DFT results

Q: What does DFT (PBE) give for La2HfN2S2 (space group No. 187)?
A: The computed lowest direct band-gap energy E_dir is 0.214 eV.

Q: What does SevenNet-0 (machine-learned potential) give for GaIn5N6 (space group P3m1) (-2.4% uniaxial strain along [0001])?
A: The average volume per atom is 15.2 Å3/atom.

Task: estimate the GFN1-xTB (tight binding) result for CuPt-ordered GaP0.5As0.5.
Answer: average volume per atom 23.2 Å3/atom

Q: What does r2SCAN meta-GGA give for L12 Pt3Sn (space group No. 221)?
A: The average volume per atom is 16.4 Å3/atom.
In the lab, it shows a volume of 16.00 Å³/atom (diffraction).

Q: What does DFT (PBEsol) give for S (space group P3221)?
A: The shear modulus (VRH average) is 6.81 GPa, the isotropic Young's modulus in the Voigt–Reuss–Hill (VRH) scheme is 17.09 GPa, the C11 is 6.93 GPa, the C12 is 2.58 GPa and the C13 is 7.04 GPa.
Measurements on S (Fddd) find a Young's modulus of 19.5 GPa. Measurements on S (amorphous, glassy) find a shear modulus of 2.1 GPa (273 K).

Q: What does PBE+D3(BJ) give for ordered Sb2Te0.75Se2.25 (space group No. 6) (+1% uniaxial strain along [010])?
A: The strain energy per atom is 0.492 meV/atom and the uniaxial stress (+ tensile, − compressive) is 0.582 GPa.

Task: estimate the vdW-DF-cx result for GeSi2O6 (space group No. 21).
Answer: average volume per atom 14.7 Å3/atom

Task: estimate the DFT-LDA result for ordered Mo0.75W0.25Te2 (space group No. 44) (-1% biaxial strain in the (010) plane).
Answer: computed lowest direct band-gap energy E_dir 0.947 eV

Task: estimate the DFT (PBEsol) result for cerium metal (space group No. 194) (remark: doubtful).
Answer: average volume per atom 23.9 Å3/atom
Experimentally, Ce (Fm-3m) has a volume of 34.37 Å³/atom (diffraction).

Q: What does LDA+U give for a sheet of MnI2?
A: The computed bandgap is 2.35 eV.

Q: What does r2SCAN+rVV10 give for KNaGa2O4 (space group P1) (remark: doubtful: it includes the strain energy of another functional's geometry)?
A: The ΔE vs. C2/m order is 0.695 meV/atom.

Task: estimate the DFT (PBE) result for PbCaTi2O6 (space group No. 123) (at 4.5 GPa).
Answer: average volume per atom 11.8 Å3/atom